{"compound": "monoclinic HfO2", "system": "ε_biax = +1.2% in the (001) plane", "method": "PBEsol", "volume [Å³ per atom]": 11.4, "experiment": "unstrained HfO2 (P21/c): volume = 11.53 Å³/atom (diffraction)"}
{"compound": "FeNi", "space_group": "R-3m", "method": "PET-OMat-S (machine-learned potential)", "volume [Å³ per atom]": 11.2, "experiment": "FeNi (P4/mmm): volume = 11.49 Å³/atom (diffraction)"}
{"compound": "SnGeSi4As8", "space_group": "Pm", "method": "PBE", "volume [Å³ per atom]": 25.8}
{"compound": "B1 NbC", "method": "PET-MAD-S 1.6 (machine-learned potential)", "volume [Å³ per atom]": 11.4, "experiment": "volume = 11.16 Å³/atom (diffraction)"}
{"compound": "Yb", "space_group": "Im-3m, #229", "method": "r2SCAN+D3(BJ)", "volume [Å³ per atom]": 36.9, "experiment": "Yb (Fm-3m): volume = 41.28 Å³/atom (diffraction)"}
{"compound": "SnRbI3", "space_group": "Pm-3m, #221", "method": "SevenNet-0 (machine-learned potential)", "volume [Å³ per atom]": 48.7, "experiment": "SnRbI3 (Pnma): volume = 41.84 Å³/atom (diffraction)"}
{"compound": "HfTa3C4", "space_group": "Pm-3m", "method": "RPBE", "volume [Å³ per atom]": 11.7}
{"compound": "zinc-blende BP", "system": "ε_[111] = -0.5%, uniaxial", "method": "GFN1-xTB (tight binding)", "volume [Å³ per atom]": 11.9, "experiment": "unstrained BP (F-43m): volume = 11.68 Å³/atom (diffraction)"}
{"compound": "SnSi2Ge3", "space_group": "I-4m2, #119", "method": "GFN1-xTB (tight binding)", "volume [Å³ per atom]": 24.5}
{"compound": "NiTaGeSi", "space_group": "Pm, #6", "method": "PBEsol", "volume [Å³ per atom]": 14.3}
{"compound": "La2SSe2", "space_group": "P-6m2, #187", "system": "ε_biax = -1% in the (10-10) plane", "method": "PBE+D4", "volume [Å³ per atom]": 34.1}
{"compound": "ZrHf3N4", "space_group": "C2/m, #12", "system": "ε_biax = -2% in the (010) plane", "method": "MACE-MPA-0 (machine-learned potential)", "volume [Å³ per atom]": 11.5}
{"compound": "Ta2Nb4C3", "space_group": "C2/m, #12", "method": "PBE", "volume [Å³ per atom]": 14.1}
{"compound": "FeSm2B4", "space_group": "Ibam, #72", "method": "PBE", "volume [Å³ per atom]": 15.9}
{"compound": "Sn6O5Se", "space_group": "Amm2, #38", "method": "rev-vdW-DF2", "volume [Å³ per atom]": 19.8}
{"compound": "NiCoSi2", "space_group": "Pmn2_1, #31", "method": "PBEsol", "volume [Å³ per atom]": 11.6}
{"compound": "Al4CuPd", "space_group": "P4/mmm, #123", "method": "PBE", "volume [Å³ per atom]": 17.1}
{"compound": "WMoSe3Te", "space_group": "P3m1", "system": "at 4.5 GPa", "method": "PBE+D3(BJ)", "volume [Å³ per atom]": 19.5}
{"compound": "Ni3Ti4P8", "space_group": "P-4m2, #115", "system": "ε_biax = -2.4% in the (001) plane", "method": "PET-OMat-S (machine-learned potential)", "volume [Å³ per atom]": 13.2}
{"compound": "BiLi3", "space_group": "P6_3/mmc, #194", "method": "PBE", "volume [Å³ per atom]": 21.1}
{"compound": "VTaN2", "space_group": "Pmm2, #25", "method": "PBE", "volume [Å³ per atom]": 9.9}
{"compound": "AuPS4", "space_group": "I-4", "method": "PBE", "volume [Å³ per atom]": 24.0, "experiment": "AuPS4 (P-1): volume = 26.50 Å³/atom (diffraction)"}
{"compound": "TeMoO6", "space_group": "P4mm, #99", "method": "PBE", "volume [Å³ per atom]": 14.0}
{"compound": "InBSeF4", "space_group": "F-43m, #216", "method": "PBE", "volume [Å³ per atom]": 14.5}